AgMgC₂ in P6̄m2, at a pressure of 6 GPa | GGA-PBE | density: 4.637 g/cm³ | ⟨dNN⟩: 1.970 Å | mean bond length between the C site and its 2 nearest neighbours: 1.313 Å
orthorhombic tungsten diphosphide, [100] axis strained uniaxially by +1.2% | DFT-LDA | density of states within about 0.2 eV of the Fermi energy: 0.185 states/eV per atom | energy relative to the unstrained structure: 1.775 meV/atom | σ_uniaxial (tensile > 0): 3.542 GPa
Zr₃Sr₅Si₈ in C2 | vdW-DF-cx (remark: doubtful: it includes the strain energy of another functional's geometry) | formation enthalpy: -0.50 eV/atom
Be₂CdN₂ in P3̄m1, using the MgBe₂N₂ cell parameters | rSCAN | theoretical Eg^dir: 4.241 eV
B27 iron monoboride, biaxially strained by +1.2% in the (100) plane | GGA-PBE | atomic volume: 8.0 Å3/atom [experiment: unstrained FeB (Pnma): volume 8.23 Å³/atom (300 K, diffraction)]
ordered Hf₀.₅Ti₀.₅O₂ in I4̄m2, at a pressure of 5 GPa | SevenNet-l3i5 (machine-learned potential) | atomic volume: 12.6 Å3/atom
PbSrCl₄ in R3̄m | r²SCAN | theoretical energy band gap: 4.60 eV
ordered Cd₀.₂₅Hg₀.₂₅Zn₀.₅S in P3m1, at a pressure of 6 GPa | GGA-PBE | ΔV/V0: -8.243 %